First-principles data

When orthorhombic Ga$_{4}$Se$_{4}$TeS (#25) (2/2 superlattice) is calculated with r2SCAN, the threshold energy for strong absorption (10 per micrometer) is 3.002 eV, the power reflection coefficient at 589 nm is 21.83 %, the optical constant n at 589 nm is 2.754, the Im(ñ) at 589 nm is 0.000, the optical constant n at 193 nm is 2.026 and the Im(ñ) at 193 nm is 1.978.
We ran LDA on tetragonal Zr$_{4}$Mn (#87) and found that its DOS near E$_{F}$ (about ±0.4 eV) is 1.194 states/eV per atom.
When tetragonal LaAg$_{2}$Pb$_{2}$ (#139) is calculated with PET-OMat-S (machine-learned potential), the V/N is 27.2 Å³ per atom.
We ran rVV10 on orthorhombic RuB$_{2}$ and found that its V/N is 9.2 Å³ per atom. In the lab, it shows a volume of 8.97 Å³/atom (diffraction).
When TiNbW2C3 (P2/m) (2 + 2 superlattice) is calculated with PET-MAD-S 1.6 (machine-learned potential), the K$_{0}$ is 265 GPa.
We ran vdW-DF2 on cubic Mg$_{3}$ZnSe$_{4}$ (#215) and found that its threshold energy for strong absorption (10 per micrometer) is 2.821 eV, its power reflection coefficient at 589 nm is 20.54 %, its optical constant n at 589 nm is 2.610, its Im(ñ) at 589 nm is 0.325, its optical constant n at 193 nm is 2.159 and its Im(ñ) at 193 nm is 1.560.
We ran CHGNet 0.3.0 (machine-learned potential) on hexagonal ZnS and found that its G$_{VRH}$ is 22.68 GPa, its Hill-averaged Young's modulus is 61.14 GPa, its c$_{11}$ is 100.2 GPa, its c$_{12}$ is 48.29 GPa, its c$_{13}$ is 49.35 GPa and its c$_{33}$ is 109.6 GPa. In experiments on ZnS (P63mc), the shear modulus is 33.3 GPa (single crystal), the Young's modulus is 87.3 GPa (single crystal), the C11 is 131.2 GPa, the C12 is 66.3 GPa, the C13 is 50.9 GPa and the C33 is 140 GPa (single crystal, ultrasonic).
When t-LaVO$_{4}$ is calculated with WC (remark: doubtful: it includes the strain energy of another functional's geometry), the formation energy per atom is -3.23 eV per atom.